Formula  Symmetry  System  measured  Method  Result
tetragonal TaNbMo₂  No. 123  -  -  r2SCAN meta-GGA  phonon resistivity ρ_ph perpendicular to c at room temperature 4.750 micro-ohm cm; c-axis ρ_e-ph at room temperature 4.997 micro-ohm cm; EPC constant λ 0.279; electron MFP at room temperature 15.24 nm
hexagonal Ti₂SiN  No. 194  -  -  r2SCAN meta-GGA  phonon resistivity ρ_ph perpendicular to c at room temperature 9.468 micro-ohm cm; c-axis ρ_e-ph at room temperature 43.22 micro-ohm cm; EPC constant λ 0.275; electron MFP at room temperature 10.60 nm
trigonal AgCu₃Al₂  No. 156  -  -  r2SCAN meta-GGA  phonon resistivity ρ_ph perpendicular to c at room temperature 6.819 micro-ohm cm; c-axis ρ_e-ph at room temperature 5.907 micro-ohm cm; EPC constant λ 0.313; electron MFP at room temperature 15.48 nm
tetragonal Ta₇Mo  No. 123  -  -  r2SCAN meta-GGA  phonon resistivity ρ_ph perpendicular to c at room temperature 15.24 micro-ohm cm; c-axis ρ_e-ph at room temperature 16.01 micro-ohm cm; EPC constant λ 0.872; electron MFP at room temperature 3.567 nm
HfTi2  P-6m2  -  -  GGA-PBEsol  phonon resistivity ρ_ph perpendicular to c at room temperature 54.94 micro-ohm cm; EPC constant λ 0.656; electron MFP at room temperature 2.599 nm
hexagonal Pd₆Ge₂Si  No. 189  on the lattice of Ni6Ge2Si  -  GGA-PBEsol  phonon resistivity ρ_ph perpendicular to c at room temperature 9.122 micro-ohm cm; c-axis ρ_e-ph at room temperature 6.367 micro-ohm cm; EPC constant λ 0.191; electron MFP at room temperature 20.33 nm
tetragonal W₅MoSi₂  No. 115  on the lattice of V5MoSi2  -  r2SCAN meta-GGA  phonon resistivity ρ_ph perpendicular to c at room temperature 8.221 micro-ohm cm; c-axis ρ_e-ph at room temperature 8.862 micro-ohm cm; EPC constant λ 0.353; electron MFP at room temperature 11.24 nm
MoZr3Nb2N6  P-6m2  -  -  r2SCAN meta-GGA  phonon resistivity ρ_ph perpendicular to c at room temperature 65.59 micro-ohm cm; c-axis ρ_e-ph at room temperature 103.8 micro-ohm cm; EPC constant λ 0.747; electron MFP at room temperature 3.304 nm
hexagonal ZrPd₂In  No. 194  -  ZrPd2In (Fm-3m): electron–phonon coupling constant = 0.55 (polycrystal, by McMillan's formula, inverted McMillan formula from Tc and the Debye temperature)  r2SCAN meta-GGA  phonon resistivity ρ_ph perpendicular to c at room temperature 22.18 micro-ohm cm; c-axis ρ_e-ph at room temperature 31.11 micro-ohm cm; EPC constant λ 0.427; electron MFP at room temperature 5.352 nm
tetragonal RhRu₂Al₃  No. 123  -  -  r2SCAN meta-GGA  phonon resistivity ρ_ph perpendicular to c at room temperature 8.053 micro-ohm cm; c-axis ρ_e-ph at room temperature 9.406 micro-ohm cm; EPC constant λ 0.309; electron MFP at room temperature 11.18 nm
Ti₂ZnN MAX phase  -  -  -  GGA-PBEsol  phonon resistivity ρ_ph perpendicular to c at room temperature 27.33 micro-ohm cm; c-axis ρ_e-ph at room temperature 47.55 micro-ohm cm; EPC constant λ 0.423; electron MFP at room temperature 5.132 nm
Ru2Rh  I4/mmm  -  -  r2SCAN meta-GGA  phonon resistivity ρ_ph perpendicular to c at room temperature 7.792 micro-ohm cm; c-axis ρ_e-ph at room temperature 10.29 micro-ohm cm; electron MFP at room temperature 6.872 nm
tetragonal RuCoNiAl₃  No. 99  -1% biaxial strain in the (001) plane  -  r2SCAN meta-GGA  phonon resistivity ρ_ph perpendicular to c at room temperature 8.606 micro-ohm cm; c-axis ρ_e-ph at room temperature 9.562 micro-ohm cm; EPC constant λ 0.148; electron MFP at room temperature 24.15 nm
tetragonal AgScZr₂  No. 99  -  -  r2SCAN meta-GGA  phonon resistivity ρ_ph perpendicular to c at room temperature 94.15 micro-ohm cm; c-axis ρ_e-ph at room temperature 104.8 micro-ohm cm; EPC constant λ 1.569; electron MFP at room temperature 1.806 nm
trigonal BaMgZn₂Ga₂  No. 164  -  -  r2SCAN meta-GGA  phonon resistivity ρ_ph perpendicular to c at room temperature 24.42 micro-ohm cm; c-axis ρ_e-ph at room temperature 50.32 micro-ohm cm; EPC constant λ 0.596; electron MFP at room temperature 5.936 nm
hexagonal TaTi₂AlB₈  No. 191  -  -  r2SCAN meta-GGA  phonon resistivity ρ_ph perpendicular to c at room temperature 13.87 micro-ohm cm; c-axis ρ_e-ph at room temperature 21.54 micro-ohm cm; EPC constant λ 0.347; electron MFP at room temperature 11.59 nm
rhombohedral SrNiCuSi  No. 160  -  -  r2SCAN meta-GGA  phonon resistivity ρ_ph perpendicular to c at room temperature 8.185 micro-ohm cm; c-axis ρ_e-ph at room temperature 164.7 micro-ohm cm; EPC constant λ 0.272; electron MFP at room temperature 11.78 nm
MoN  P63/mmc  at 4.5 GPa  -  r2SCAN meta-GGA  phonon resistivity ρ_ph perpendicular to c at room temperature 12.51 micro-ohm cm; c-axis ρ_e-ph at room temperature 52.29 micro-ohm cm; EPC constant λ 0.699; electron MFP at room temperature 4.961 nm
RhAg  P-3m1  -  -  r2SCAN meta-GGA  phonon resistivity ρ_ph perpendicular to c at room temperature 10.71 micro-ohm cm; c-axis ρ_e-ph at room temperature 13.21 micro-ohm cm; EPC constant λ 0.270; electron MFP at room temperature 8.373 nm
tetragonal Al₂ScSn  No. 123  on the lattice of Mg2ScSn  -  GGA-PBEsol  phonon resistivity ρ_ph perpendicular to c at room temperature 21.53 micro-ohm cm; c-axis ρ_e-ph at room temperature 18.46 micro-ohm cm; EPC constant λ 0.670; electron MFP at room temperature 5.766 nm
tetragonal WPt₃  No. 139  -  -  r2SCAN meta-GGA  phonon resistivity ρ_ph perpendicular to c at room temperature 15.20 micro-ohm cm; c-axis ρ_e-ph at room temperature 27.38 micro-ohm cm; EPC constant λ 0.392; electron MFP at room temperature 6.030 nm
hexagonal WNbCSn  No. 187  -  -  r2SCAN meta-GGA  phonon resistivity ρ_ph perpendicular to c at room temperature 39.98 micro-ohm cm; c-axis ρ_e-ph at room temperature 74.78 micro-ohm cm; EPC constant λ 0.996; electron MFP at room temperature 2.520 nm
tetragonal Zr₂TiAu  No. 123  -  -  r2SCAN meta-GGA  phonon resistivity ρ_ph perpendicular to c at room temperature 52.90 micro-ohm cm; c-axis ρ_e-ph at room temperature 108.8 micro-ohm cm; EPC constant λ 0.581; electron MFP at room temperature 2.930 nm
D022 TiAl3  I4/mmm  -  TiAl3 (I4/mmm): resistivity = 20 μΩ cm (film, approximate value)  r2SCAN meta-GGA  phonon resistivity ρ_ph perpendicular to c at room temperature 9.253 micro-ohm cm; c-axis ρ_e-ph at room temperature 10.08 micro-ohm cm; EPC constant λ 0.169; electron MFP at room temperature 16.01 nm